Simulation summary

## epsilon-FeSi (space group P213), +2.4% uniaxial strain along [001]
DFT (PBE) results
volume: 11 Å³ per atom

## SrPbTi2O6 (space group P4/mmm, #123), P4/mmm order with 67% unlike pairs
DFT (PBEsol) results
remark: doubtful: the cell's symmetry or starting geometry may have kept it from a lower structure
ρ: 6.750 g/cc
nearest-neighbor distance averaged over all atoms: 2.116 Å

## Zr2N (space group P42/mnm, #136)
PET-MAD-S 1.6 (machine-learned potential) results
volume: 16 Å³ per atom

## Janus SnSSe (space group P3m1), +3.6% uniaxial strain along [11-20]
PBEsol+D3 results
E(ε) − E(0): 8.708 meV/atom
uniaxial stress σ (positive in tension): 3.195 GPa

## NbTiSiGe (space group Pmmm, #47), at 2.5 GPa
WC results
theoretical Eg: 0.0 eV

## FeCO3 (space group R-3c, #167), at 5 GPa
DFT (PBEsol) results
a-axis length: 4.648 Å
c: 14.50 Å
ρ: 4.254 g/cc
nearest-neighbor distance averaged over all atoms: 1.450 Å
mean bond length between the Fe site and its 6 nearest neighbours: 2.080 Å
measured: FeCO3 (siderite, R-3c) at ambient pressure: a = 4.69, c = 15.3 Å, density = 3.96 g/cm³ (pure FeCO3)

## SrAl2ZrO6 (space group P4/mmm, #123)
DFT (PBEsol) results
ΔEf: -3.1 eV/atom

## AgAuSe (space group Cmcm)
SevenNet-0 (machine-learned potential) results
ΔEf: 0.0 eV/atom

## tetragonal Ag2HgI4, +2.4% biaxial strain in the (001) plane
DFT (PBE) results
theoretical direct band gap: 1.154 eV
measured: Ag2HgI4 (I-4): band gap = 2.45 eV (nanostructure, diffuse reflectance)

## Bi2FeAlO6 (space group R-3, #148), +2% biaxial strain in the (0001) plane, other dimensions held
r2SCAN meta-GGA results
maximum local spin moment: 4.114 Bohr magnetons

## W2F5 (space group C2/c, #15), on the lattice of Cr2F5
r2SCAN meta-GGA results
remark: doubtful: a missing or small moment may come from starting with too little spin, or none
density of states N(E) averaged over approximately EF ± 0.4 eV: 0.827 states/eV per atom

## Ag3VO3 (space group I-43m, #217)
PBE+U results
maximum local spin moment: 0.000 Bohr magnetons

## ZrTiO4 (space group P-4m2, #115), at 10 GPa
rigid-ion Morse (force field) results
remark: without LO-TO splitting
ω_max(Γ): 916 cm-1
measured: ZrTiO4 (zirconium titanate, Zr/Ti disordered, Pbcn) at ambient pressure: highest zone-centre phonon = 790 cm⁻¹ (powder, Raman spectroscopy)

## PbSi2 (space group P3m1)
DFT-LDA results
density of states N(E) averaged over approximately EF ± 0.4 eV: 0.137 states/eV per atom

## HfTaN (space group Pm)
WC results
density of states N(E) averaged over approximately EF ± 0.4 eV: 0.368 states/eV per atom

## ScTiPt2 (space group Amm2, #38)
MACE-MPA-0 (machine-learned potential) results
Voigt–Reuss–Hill shear modulus: 37.57 GPa
E_VRH: 103.9 GPa
VRH Poisson's ratio: 0.383
longitudinal wave velocity of the polycrystalline aggregate: 4.122 km/s
transverse elastic wave velocity in the polycrystal: 1.798 km/s
ΘD (elastic): 233.9 K

## NaBaCeSbO6 (space group F-43m, #216)
DFT (PBEsol) results
a-axis length: 8.388 Å
ρ: 5.831 g/cc
nearest-neighbor distance averaged over all atoms: 2.206 Å

## HfZrGeSiO8 (space group I-4, #82), -0.8% biaxial strain in the (001) plane
PET-MAD-S 1.6+D3(BJ) (machine-learned potential) results
volume: 10 Å³ per atom

## CdGeCl6, 2D sheet, on the lattice of CdSiCl6
DFT-LDA results
valence band maximum below the vacuum level: 7.9 eV

## CsSnI2Br perovskite (space group P4/mmm, #123)
DFT (PBEsol) results
ΔEf: -1.2 eV/atom

## hcp Co (space group P63/mmc, #194)
MEAM (force field) results
total energy with respect to the body-centered cubic phase: -47.30 meV/atom

## PbZn5Se3Te3 (space group P3m1)
DFT (PBEsol) results
theoretical Eg: 0.0 eV

## LaAlRu (space group Imma, #74), +2.25% biaxial strain in the (001) plane
DFT (PBE) results
volume: 21 Å³ per atom

## SnPbSi6 (space group R3m, #160)
PET-OMAD-S (machine-learned potential) results
lowest ω_opt(Γ) (< 0 if imaginary): 56.33 cm-1

## MgGeAs2 (space group Pna21, #33)
SevenNet-l3i5 (machine-learned potential) results
remark: without LO-TO splitting
ω_max(Γ): 270 cm-1

## MgCdZnO3 (space group P3m1, #156), +1.5% uniaxial strain along [1-100]
PBE+D3(BJ) results
me*: 0.19 mₑ

## AuCu3-type LaSn3
DFT (PBEsol) results
a-axis length: 4.732 Å
ρ: 7.760 g/cc
nearest-neighbor distance averaged over all atoms: 3.346 Å
shortest Sn–neighbor distance in the first coordination shell: 3.346 Å
longest Sn bond length in the first coordination shell: 3.346 Å
measured: a = 4.774 Å (quoted from Gambino et al.)

## CdSnO2 (space group I4mm, #107)
CHGNet 0.3.0 (machine-learned potential) results
remark: doubtful: it relaxed to a cell whose proportions differ from the given one's by over 8%
volume: 23 Å³ per atom

## CdCl2 (space group P-4m2, #115)
DFT (PBE) results
remark: doubtful: it includes the strain energy of another functional's geometry
energy relative to the R-3m phase: 49.72 meV/atom

## GaAl3O6 (space group R-3, #148)
SevenNet-l3i5+D3(BJ) (machine-learned potential) results
volume: 9 Å³ per atom

## Zr3TiO8 (space group C222, #21)
MACE-MPA-0 (machine-learned potential) results
volume: 14 Å³ per atom

## MnFe2CoGe2 (space group P3m1, #156)
DFT (PBEsol) results
ρ: 9.075 g/cc
nearest-neighbor distance averaged over all atoms: 2.410 Å
a-axis length: 3.983 Å
c: 4.938 Å
mean bond length between the Co site and its 11 nearest neighbours: 2.531 Å